1. GeBi2Te4 (space group R-3m), -3.6% uniaxial strain along [1-100]: r2SCAN+rVV10 cell volume per atom 32 Å³/atom; vs lab value: unstrained GeBi2Te4 (R-3m): volume = 29.61 Å³/atom (diffraction)
2. SrCaLi (space group P4/nmm): GGA-PBEsol cell volume per atom 39 Å³/atom
3. AgAl₃ (space group C2/c, monoclinic): EAM (force field) cell volume per atom 17 Å³/atom
4. WMoO6 (space group R3m), at 2 GPa: GGA-PBEsol cell volume per atom 14 Å³/atom
5. HfPdGa (space group P6̄m2, hexagonal): WC cell volume per atom 17 Å³/atom; vs lab value: HfPdGa (P-62c): volume = 16.99 Å³/atom (293 K, diffraction)
6. Ti₂SiC (space group P4/mmm, tetragonal): r²SCAN cell volume per atom 13 Å³/atom
7. Ba₂RuTlO₆ (space group Fm3̄m, cubic): r²SCAN (remark: not the ground state) cell volume per atom 14 Å³/atom
8. SrPt₂As₂ (space group I4/mmm, tetragonal): GGA-PBEsol cell volume per atom 20 Å³/atom
9. RbAlBr₆ (space group P1, triclinic): r²SCAN cell volume per atom 39 Å³/atom
10. Fr2AsCl5 (space group I4mm), +0.75% biaxial strain in the (001) plane: GGA-PBEsol cell volume per atom 36 Å³/atom
11. GaAlAsSb (space group R3m): optB88-vdW cell volume per atom 28 Å³/atom
12. ScHfN2 (space group R-3m): DFT-LDA cell volume per atom 11 Å³/atom
13. Y₄RuCo (space group I422, tetragonal): DFT-LDA cell volume per atom 22 Å³/atom
14. NbPt₄ (space group I4/m, tetragonal): r2SCAN+SOC cell volume per atom 16 Å³/atom
15. NbRh₂ (space group Fd3̄m, cubic): optB86b-vdW cell volume per atom 15 Å³/atom
16. Cs₂KRbPt₂C₄ (space group Cm, monoclinic): HSE cell volume per atom 28 Å³/atom
17. Sr₃Ca₅N₄F₄ (space group Cm, monoclinic): DFT-LDA cell volume per atom 16 Å³/atom
18. VMoPd (space group P4/nmm, tetragonal): HSE cell volume per atom 14 Å³/atom
19. c-boron arsenide: DFT-LDA cell volume per atom 13 Å³/atom; vs lab value: volume = 13.63 Å³/atom (diffraction)
20. manganese telluride (space group P4₂/mnm, tetragonal): SevenNet-0 (machine-learned potential) (remark: not the ground state) cell volume per atom 34 Å³/atom; vs lab value: MnTe (P63/mmc): volume = 25.70 Å³/atom (300 K, diffraction)
21. GaAl₆P₃As₄ (space group C2/m, monoclinic): DFT-LDA cell volume per atom 17 Å³/atom
22. SrBi₂ZrO₆ (space group R3, rhombohedral), at 4 GPa: MACE-MPA-0+D3(BJ) (machine-learned potential) cell volume per atom 15 Å³/atom
23. Pb₄SnTe₅ (space group R3̄m, rhombohedral), -3% biaxial strain in the (0001) plane: GGA-PBEsol cell volume per atom 32 Å³/atom
24. MnRu₂Bi (space group Immm, orthorhombic): r²SCAN cell volume per atom 16 Å³/atom
25. HgZn₃S₃Te (space group R3m, rhombohedral), +0.8% uniaxial strain along [1-100]: GGA-PBEsol cell volume per atom 23 Å³/atom
26. Mn₂FeSn (space group P4/mmm, tetragonal): GGA-PBEsol cell volume per atom 13 Å³/atom
27. pyrite-type RuS2 (space group Pa-3), at 6 GPa: r²SCAN cell volume per atom 14 Å³/atom; vs lab value: RuS2 (Pa-3) at ambient pressure: volume = 14.72 Å³/atom (diffraction)
28. LaBiO₂Br₂ (space group P4mm, tetragonal): SCAN cell volume per atom 21 Å³/atom
29. Y₆CoO₁₂ (space group R3̄, rhombohedral): r²SCAN cell volume per atom 13 Å³/atom
30. B₂Al₄N₅P (space group P3m1, trigonal): r²SCAN cell volume per atom 10 Å³/atom
31. Mg2ZnSSe2 (space group Imm2): mBEEF cell volume per atom 24 Å³/atom
32. RbScO₂ (space group P6₃/mmc, hexagonal), +1% uniaxial strain along [1-100]: PET-OMAD-S (machine-learned potential) cell volume per atom 14 Å³/atom; vs lab value: unstrained RbScO2 (P63/mmc): volume = 14.63 Å³/atom (diffraction)